Simulation summary

We ran HSE12 on the (001) orthorhombic Ag2 Ba1 Ge1 S4 surface (I222) (11.9 Å thin film) and found that its calculated minimum vertical band gap is 2.648 eV. We ran PBEsol on monoclinic IrBiP (iridium bismuth phosphide) (P2₁/c) (remark: doubtful: the gap is so narrow that the bands may be crossed or inverted) and found that its calculated minimum vertical band gap is 0.305 eV. We ran HSE06+D3 on orthorhombic Mo1 Se1 Te1 (Pnnm) and found that its calculated minimum vertical band gap is 1.379 eV. We ran LAK on a sheet of BiSbSe2Te (P21/m) (2 layers) and found that its calculated minimum vertical band gap is 1.089 eV. Measurements on bulk BiSbSe2Te (alloy, R-3m) find a band gap of 0.26 eV (5 K, onset of infrared transmittance). When a (110)-oriented film of Be1 Ge1 N2 (slab thickness of about 7 Å, surface indexed in the ordered cell) is calculated with HISS+SOC, the calculated minimum vertical band gap is 3.754 eV. We ran HISS on the (110) face of cubic KVCl₆ (potassium vanadium chloride) (F4̄3m) (10.2 Å thin film) and found that its calculated minimum vertical band gap is 2.511 eV. We ran r2SCAN on the (112̄0) face of hexagonal KZnP (potassium zinc phosphide) (P6₃/mmc) (4.0 Å thin film) and found that its calculated minimum vertical band gap is 1.778 eV. When the (11-20) surface of In3AlN3P (P3m1) (8.9 Å film) is calculated with PBEsol, the calculated minimum vertical band gap is 0.275 eV. We ran r2SCAN on the (010) monoclinic Cd1 Cu2 S1 Se3 Si1 surface (Cm) (4.0 Å thin film) and found that its calculated minimum vertical band gap is 2.223 eV. We ran HSEsol on the (100) tetragonal Cd1 Na2 Se4 Si1 surface (I4̄) (16.7 Å thin film) and found that its calculated minimum vertical band gap is 2.887 eV. When trigonal RbPbTlBr₆ (rubidium lead thallium bromide) (P312) is calculated with mBEEF, the calculated minimum vertical band gap is 1.871 eV. When the (100) surface of CsHO (Pnma) (6.6 Å film) is calculated with HSE06, the calculated minimum vertical band gap is 3.778 eV. We ran HSEsol on the (100) surface of In4AlP5 (I-4m2) (6.1 Å film) and found that its calculated minimum vertical band gap is 1.444 eV. Experiment gives Al0.2In0.8P (P63mc) a band gap of 1.8 eV (nanostructure, 300 K, broad cathodoluminescence peak assigned to the shell). We ran SOGGA on the (100) monoclinic ordered Ga₀.₆Al₀.₄Sb surface (C2) (9.7 Å thin film) and found that its calculated minimum vertical band gap is 0.681 eV. When Ga0.6Al0.4Sb (alloy, F-43m) is measured, the band gap is 1.16 eV (300 K, cast ingot, p-type 8.6e17 to 2.8e18 cm-3, optical). We ran HSE06+D3 on a freestanding sheet of rhombohedral I2 Mg2 Se1 (R3̄m) (1-layer) and found that its calculated minimum vertical band gap is 4.027 eV and its hole effective mass (harmonic mean over directions) is 0.456 m₀. When the (001) scheelite LuPO₄ surface (13.7 Å thin film) is calculated with HLE16, the calculated minimum vertical band gap is 6.237 eV. Experimentally, bulk LuPO4 (I41/amd) has an optical gap of 8.6 eV (host exciton creation energy).